Al<sub>2</sub>CuLiO<sub>4</sub> (space group #164) was studied in DFT-r2SCAN, where its bulk modulus equals 166 GPa.
Within G0W0 with spin-orbit coupling, O<sub>16</sub>Sb<sub>5</sub>Ta<sub>3</sub> (space group #1) is found to have a calculated band gap of 4.52 eV.
Al<sub>12</sub>Pd<sub>7</sub> (space group #156) was studied in MS2, where its formation energy equals -0.67 eV/atom.
Experimentally, Cd2GeO4 (Pnma) has a band gap of 3.15 eV (indirect). Within DFT-HSE06, olivine cadmium orthogermanate is found to have a calculated band gap of 2.80 eV.
Within DFT-r2SCAN, Cs<sub>2</sub>Hf<sub>2</sub>O<sub>6</sub>Pb (space group #139) is found to have a bulk modulus of 60 GPa.
Bi<sub>3</sub>Br<sub>4</sub>Mg<sub>2</sub> (space group #143) (without spin polarization) was studied in r2SCAN+rVV10, where its formation energy equals -1.10 eV/atom.
Mg2IrGe (space group P63/mmc) was studied in DFT-r2SCAN, where its shear modulus equals 65 GPa and its Young's modulus equals 163 GPa.
CoNdSi (space group #129) was studied in r2SCAN+rVV10, where its bulk modulus equals 75 GPa.
As<sub>2</sub>O<sub>6</sub>Sr<sub>3</sub> (space group #148) was studied in DFT-r2SCAN, where its formation energy equals -2.46 eV/atom.
AgO<sub>12</sub>P<sub>3</sub>PdZn<sub>3</sub> (space group #15) was studied in r2SCAN+rVV10, where its volume equals 11.0 Å³/atom.
Ir<sub>3</sub>O<sub>14</sub>Pb<sub>4</sub>Ti (space group #166) was studied in DFT-r2SCAN, where its volume equals 12.4 Å³/atom.
C<sub>6</sub>Mo<sub>2</sub>Ti<sub>5</sub>Zn<sub>2</sub> (space group #166) was studied in DFT-r2SCAN, where its volume equals 11.2 Å³/atom.
C<sub>8</sub>Sc<sub>3</sub>Zr<sub>6</sub> (space group #148) was studied in DFT-r2SCAN (remark: the magnetic order is undecided), where its largest atomic moment equals 0.03 μB, its magnetisation equals 0.05 T and its size of the spin polarisation at Fermi level equals 63 %.
Within DFT-r2SCAN, F<sub>15</sub>H<sub>15</sub>Mg<sub>5</sub>O<sub>16</sub>Zn<sub>11</sub> (space group #1) is found to have a density of 4.09 g/cm³, an energy above competing phases of 50 meV/atom and a cohesive energy of 3.94 eV/atom.
the ordered Cd<sub>0.5</sub>Zn<sub>0.5</sub>Te (100) surface (space group #115) was studied in r2SCAN+rVV10, where its surface energy equals 0.40 J/m2.
Within r2SCAN+rVV10, H<sub>4</sub>InKS<sub>4</sub> (space group #82) is found to have a volume of 20.4 Å³/atom.
O<sub>12</sub>TiV<sub>4</sub> (space group #198) was studied in r2SCAN+U, where its density equals 2.75 g/cm³ and its energy above competing phases equals 41 meV/atom.
Within DFT-r2SCAN, GePt<sub>7</sub> (space group #121) is found to have a magnetic moment of 0.00 μB/atom.
CuGeO<sub>4</sub>Zn (space group #91) was studied in DFT-HSE06, where its formation energy equals -1.39 eV/atom.
Within r2SCAN+rVV10, Cl<sub>3</sub>GePtS<sub>4</sub>Sb (space group #2) is found to have a density of 4.29 g/cm³, an energy above competing phases of 31 meV/atom and a cohesive energy of 3.57 eV/atom.
Within DFT-r2SCAN, Pt2ZnAl2Si (space group P-4m2) is found to have a volume of 16.7 Å³/atom.
Within DFT-PBEsol, a V<sub>N</sub>[0] center in N<sub>5</sub>Pa<sub>4</sub>Zr (space group #87) is found to have a change of the net moment by a vacancy of 0.00 μB.
Within DFT-r2SCAN, As<sub>2</sub>CsIr<sub>2</sub>Pr<sub>3</sub>Ru<sub>6</sub>Si<sub>6</sub> (space group #115) is found to have a shear modulus of 60 GPa and a Young's modulus of 149 GPa.
TaNi6Te2 (space group I4mm) was studied in DFT-r2SCAN, where its shear modulus equals 54 GPa and its Young's modulus equals 142 GPa.
Experimentally, Zn (P63/mmc) has a volume of 15.21 Å³/atom (diffraction). fcc zinc metal was studied in DFT-r2SCAN, where its volume equals 14.3 Å³/atom.
As<sub>7</sub>Cs<sub>7</sub>GeS<sub>15</sub> (space group #1) was studied in r2SCAN+rVV10, where its formation energy equals -0.77 eV/atom.
When PtZr (Pm-3m) is measured, the volume is 18.13 Å³/atom (diffraction). PtZr (space group #194) was studied in DFT-r2SCAN, where its volume equals 20.5 Å³/atom.
hafnium carbodiimide (space group #60) was studied in TASK, where its calculated excess of the least direct gap over the band gap in TASK equals 0.00 eV.
the GaMnO<sub>3</sub> (1-10) surface (space group #2) was studied in DFT-r2SCAN, where its ionization potential equals 6.52 eV.
Within HSE06+D3, H<sub>32</sub>I<sub>8</sub>N<sub>8</sub>O<sub>31</sub>Se (space group #1) is found to have a magnetic moment of 0.00 μB/atom.
Within DFT-r2SCAN, BeS (space group R3m) is found to have a shear modulus of 69 GPa and a Young's modulus of 168 GPa.
Cu2Mn2Mo3O12 (space group P212121) was studied in r2SCAN+U, where its density equals 4.72 g/cm³.